Simulation summary

Within PW91, VCr2AlO6 in R3 (biaxially strained by +1% in the (0001) plane) (remark: not the ground state) is found to have a total magnetic moment per atom of 0.80 Bohr magnetons per atom.

CuFeSeTe in Pmm2 was studied in DFT-PBE, where its total magnetic moment per atom equals 0.00 Bohr magnetons per atom.

Within PBE+U, Li2MnCoO3 in P212121 is found to have a total magnetic moment per atom of 0.29 Bohr magnetons per atom.

Na3SbNi2O6 in C2/m was studied in PBE+U, where its total magnetic moment per atom equals 0.33 Bohr magnetons per atom.

Mn2P in P-62m (spins ferromagnetic) was studied in DFT (LDA) (remark: doubtful: it relaxed to a cell whose proportions differ from the given one's by over 8%), where its total magnetic moment per atom equals 0.60 Bohr magnetons per atom.

Within DFT-PBE, LuYCo4 in F-43m (+2% uniaxial strain parallel to [110]) is found to have a total magnetic moment per atom of 0.62 Bohr magnetons per atom.

Within DFT-HSE06, an atomically thin sheet of VNbS4 (biaxially strained in plane by +4%) is found to have a total magnetic moment per atom of 0.33 Bohr magnetons per atom.

Within DFT-PBEsol, La2Co2O3Se2 in I4/mmm (in the ferromagnetic phase) is found to have a total magnetic moment per atom of 0.61 Bohr magnetons per atom.

Within DFT-PBEsol, CoS2 in Pa-3 is found to have a total magnetic moment per atom of 0.28 Bohr magnetons per atom. Experimentally, CoS2 (Pa-3) has a saturation moment per atom of 0.293 μB (pyrite).

Within DFT-PBE, VSe2 in Pnnm is found to have a total magnetic moment per atom of 0.36 Bohr magnetons per atom.

An atomically thin sheet of MnI2 (at the lattice parameters of CrI2) was studied in DFT-PBE, where its total magnetic moment per atom equals 1.67 Bohr magnetons per atom.

Within DFT-r2SCAN, Rb3Mn2VO8 in P-3m1 is found to have a total magnetic moment per atom of 0.43 Bohr magnetons per atom.

Ag3CdNiSe4 in P-43m (+1% uniaxial strain along [001], other dimensions held) was studied in DFT-PBE, where its total magnetic moment per atom equals 0.12 Bohr magnetons per atom.

CrNbSe4 in Cmmm (at the lattice parameters of CrNbS4) was studied in DFT-PBE, where its total magnetic moment per atom equals 0.33 Bohr magnetons per atom.

Mn6Ga2CN in P4/mmm (-0.75% uniaxial strain parallel to [001]) was studied in rSCAN, where its total magnetic moment per atom equals 1.71 Bohr magnetons per atom.

Re2S3Se in P3m1 was studied in DFT-PBE, where its total magnetic moment per atom equals 0.00 Bohr magnetons per atom.

Within DFT (LDA), L12 Fe3Pt is found to have a total magnetic moment per atom of 2.07 Bohr magnetons per atom. Experiment gives Fe0.75Pt0.25 (alloy, Fm-3m) a saturation moment per atom of 2.27 μB (experiment).

Within DFT-PBE, CoIr2 in P-3m1 ((0001) biaxial strain, ε_∥ = +3%, ε_⊥ = 0) is found to have a total magnetic moment per atom of 0.57 Bohr magnetons per atom.

Within DFT-PBE, Co in Fm-3m is found to have a total magnetic moment per atom of 1.69 Bohr magnetons per atom. Experimentally, it has a saturation moment per atom of 1.7 μB (fcc, bulk phase value).

V2SSe3 in P3m1 was studied in DFT-r2SCAN, where its total magnetic moment per atom equals 0.31 Bohr magnetons per atom.

NaMnGeO4 in Cmcm was studied in DFT-r2SCAN, where its total magnetic moment per atom equals 0.57 Bohr magnetons per atom.

ZnMn2O4 in Imma (biaxially strained by +0.5% in the (001) plane) was studied in DFT (LDA), where its total magnetic moment per atom equals 0.29 Bohr magnetons per atom.

Eu3La3Ga2O10 in Fmm2 was studied in DFT-HSE06, where its total magnetic moment per atom equals 1.11 Bohr magnetons per atom.

Within DFT-PBE, Sb2AlFeO6 in Pmm2 (at the lattice parameters of Sb2RuFeO6) is found to have a total magnetic moment per atom of 0.50 Bohr magnetons per atom.